Ba5OSe4 (space group Immm, No. 71) by DFT (PBEsol) → volume 32.1 Å^3/atom
BiAuO2 (space group C2/m, No. 12) by SevenNet-0 (machine-learned potential) → volume 18.7 Å^3/atom
barium zirconate (space group R-3c, No. 167) by DFT (PBEsol) (remark: without LO-TO splitting) → highest-frequency Γ mode without LO–TO splitting 790 1/cm; vs measured: BaZrO3 (cubic perovskite, Pm-3m): highest zone-centre phonon = 516 cm⁻¹ (single crystal, infrared reflectivity with Kramers-Kronig analysis)
CSi3 (space group Cmcm) by r2SCAN meta-GGA → calculated density 2.688 g/cm^3, average nearest-neighbor distance ⟨dNN⟩ 1.934 angstrom, unit cell dimension a 7.054 angstrom, unit-cell edge length b 9.916 angstrom, c lattice constant 3.400 angstrom, mean distance between the carbon site and the 4 closest atoms 1.952 angstrom
V2MoAu (space group P4/mmm) by HSE06 hybrid DFT (remark: without LO-TO splitting) → highest-frequency Γ mode without LO–TO splitting 295 1/cm
HfSi2GeO8 (space group Cmm2, No. 35) by DFT-LDA → average electronic part of the relative permittivity 4.154, orientationally averaged refractive index in the long-wavelength limit 2.038
SnGe (space group Imm2, No. 44) by r2SCAN+SOC (remark: doubtful: it includes the strain energy of another functional's geometry) → enthalpy of formation 0.03 eV/atom
Sn6S2SeTe3 (space group C2/m, No. 12), with the lattice vectors of Pb6S2SeTe3 by r2SCAN meta-GGA → average nearest-neighbor distance ⟨dNN⟩ 2.919 angstrom, mean distance between the tin site and the 6 closest atoms 3.150 angstrom
Li2InAsS4 (space group I-42m) by OFR2 → enthalpy of formation -0.66 eV/atom
NbRuSi (space group P4/nmm) by TPSS → enthalpy of formation -0.57 eV/atom
yttrium oxyselenide (space group P-3m1, No. 164), -1% [11-20] uniaxial strain by r2SCAN meta-GGA → average lateral strain 0.285 %
strontium thioaluminate (space group I422, No. 97), (110) biaxial strain, ε = -1.6% by r2SCAN meta-GGA → lowest optical phonon frequency at Γ (imaginary shown as negative) 62.78 1/cm, average electronic part of the relative permittivity 4.277, orientationally averaged refractive index in the long-wavelength limit 2.068
TiGe (space group Immm, No. 71) by DFT (PBEsol) (remark: without LO-TO splitting) → highest-frequency Γ mode without LO–TO splitting 323 1/cm
AlIn5As2Sb4 (space group P3m1, No. 156), (0001) biaxial strain, ε = -1% by MACE-MPA-0 (machine-learned potential) → strain energy 1.833 meV atom⁻¹, average in-plane stress (σxx + σyy)/2 (tensile > 0) -0.904 GPa
HgLi2SiSSe3 (space group Cm, No. 8) by PET-MAD-S 1.6 (machine-learned potential) (remark: without LO-TO splitting) → highest-frequency Γ mode without LO–TO splitting 489 1/cm
Cu2Co3Ge (space group Cmmm, No. 65) by MACE-MPA-0 (machine-learned potential) → bulk elastic modulus 175 GPa
GaInN2 (space group P-4m2, No. 115), at 10 GPa by DFT (PBEsol) → volume 12.6 Å^3/atom
SnMgAs2 (space group Pna2_1, No. 33) by HSE06 hybrid DFT (remark: without LO-TO splitting) → highest-frequency Γ mode without LO–TO splitting 287 1/cm
PtY2Te (space group R-3m, No. 166) by SevenNet-0 (machine-learned potential) → enthalpy of formation -1.33 eV/atom
Ta3TiSi2 (space group Fmm2, No. 42) by r2SCAN meta-GGA → unit cell dimension a 5.018 angstrom, unit-cell edge length b 8.726 angstrom, c lattice constant 8.677 angstrom, calculated density 11.31 g/cm^3, average nearest-neighbor distance ⟨dNN⟩ 2.586 angstrom, mean bond length at the Ti site for 15-fold coordination 3.003 angstrom
Al3InN4 (space group Pm, No. 6) by r2SCANh → theoretical band gap Eg 3.32 eV
InSbS3 (space group Pmn2_1, No. 31) by DSH → theoretical band gap Eg 1.56 eV
YCa2S3 (space group P-3m1, No. 164) by TPSS → DOS within ~0.2 eV of EF 0.221 states/eV per atom
PbSi3 (space group P-6m2, No. 187) by HSE06 hybrid DFT → theoretical band gap Eg 0.00 eV